{"formula": "WMoSe2Te2", "sg": "P-6m2", "case": "under biaxial strain of -2.25% in the (0001) plane, other dimensions fixed", "xc": "HSE", "calculated Eg^dir [eV]": 1.211}
{"formula": "TiMoAlC", "sg": "P-3m1", "case": "at a pressure of 4 GPa", "xc": "GGA-PBEsol", "lowest zone-centre optic mode frequency (negative when imaginary) [1/cm]": 98.30}
{"formula": "InGaAlSb3", "sg": "P3m1", "case": "+2.25% shear strain between [1-100] and [0001]", "xc": "LDA", "calculated Eg [eV]": 0.0}
{"formula": "NbRuB", "sg": "P-62m", "case": "-3% uniaxial strain parallel to [11-20]", "xc": "PW91", "average DOS within approximately ±0.2 eV of the Fermi level [states/eV per atom]": 0.623}
{"formula": "FeCoHfSi2", "sg": "Pbcm", "xc": "GGA-PBE", "V/N [A^3/atom]": 13}
{"formula": "BaPbHf2O6", "sg": "P4/mmm", "xc": "GGA-PBE", "theoretical density [g/cc]": 9.018, "mean nearest-neighbor separation [Å]": 2.262, "cell length a [Å]": 4.188, "c-axis lattice parameter [Å]": 8.372, "⟨dNN⟩ (Pb site, 12-fold coordination) [Å]": 2.955}
{"formula": "ScIn2AlO6", "sg": "P-6m2", "xc": "GGA-PBE", "remark": "doubtful", "mh* (harmonic average over directions) [m_0]": 2.572}
{"formula": "TaZr2NbSi4", "sg": "Pmmm", "xc": "PET-MAD-S 1.6 (machine-learned potential)", "formation energy per atom [eV atom⁻¹]": -0.4}
{"formula": "MnFeNi2", "sg": "C2/m", "case": "+1% uniaxial strain parallel to [100]", "xc": "MEAM (force field)", "remark": "not the ground state", "V/N [A^3/atom]": 12}
{"formula": "MnFe2Ni9", "sg": "P4/mmm", "xc": "MEAM (force field)", "B0 [GPa]": 182}
{"formula": "Li2TaSbO6", "sg": "P4/m", "xc": "GGA-PBEsol", "remark": "doubtful: it includes the strain energy of another functional's geometry", "formation energy per atom [eV atom⁻¹]": -2.1}
{"formula": "tetragonal GeO2", "case": "under biaxial strain of -0.5% in the (001) plane", "measured": "unstrained GeO2 (P42/mnm): electronic permittivity = 4.4 (along c); unstrained GeO2 (tetragonal, rutile, P42/mnm): refractive index = 2.05", "xc": "PBE+D3(BJ)-ATM", "lowest zone-centre optic mode frequency (negative when imaginary) [1/cm]": 144.1, "⟨ε∞⟩": 4.502, "n∞ (orientational average)": 2.122}